Ta4WTi2C7 [Cm], -2.4% biaxial strain in the (001) plane; LDA (remark: doubtful: the average over energy may be far from the value at the Fermi level itself, and can even change the other way); DOS within ~0.4 eV of EF 0.316 states/eV per atom
Ge2Ga2Te5 [P-3m1], -1% biaxial strain in the (0001) plane; rev-vdW-DF2; avg. in-plane stress (+ = tension) -0.809 GPa
CsTlCl3 [Fm-3m], +1% uniaxial strain along [110]; rSCAN (remark: doubtful); me* 0.31 m_0
TaTiN2 [P4/mmm], +1.6% biaxial strain in the (001) plane; LDA; strain along the (001) plane normal -0.489 %
Sn2Ge3Si3 [Cm], +1.2% uniaxial strain along [100]; PBEsol; lattice parameter along the a axis 27.16 Å; b lattice parameter 4.092 Å; unit cell dimension c 7.096 Å; crystallographic density Dx 4.566 g/cm3; mean NN distance 2.448 Å; shortest Sn–neighbor distance in the first coordination shell 2.545 Å
L10 NiFe, +1% biaxial strain in the (001) plane, other dimensions held; PBEsol; magnetic moment 1.6 μ_B/atom; vs lab value: unstrained Fe0.5Ni0.5 (alloy, Fm-3m): saturation moment per atom 1.69 μB (experimental value quoted from Swartzendruber et al.)
wurtzite cadmium(II) selenide, +0.75% shear strain between [11-20] and [1-100]; PET-OMat-S (machine-learned potential) (remark: without LO-TO splitting); highest optical phonon frequency at Γ 174 1/cm
VFeSb [F-43m]; PET-OMat-S (machine-learned potential); ΔEf -0.2 eV per atom
ZnGeN2 [Pna21], on the lattice of ZnSiN2; PBEsol; static dielectric constant 9
WMoO6 [P4mm], at 3 GPa; PET-MAD-S 1.6 (machine-learned potential) (remark: without LO-TO splitting); highest optical phonon frequency at Γ 1015 1/cm
Pb2TiSnO6 [Pmm2], +1% biaxial strain in the (010) plane; PBE; V/N 14 Å³ per atom
PbZnSSe [P4/mmm]; PET-OMat-S (machine-learned potential); bulk modulus K 55 GPa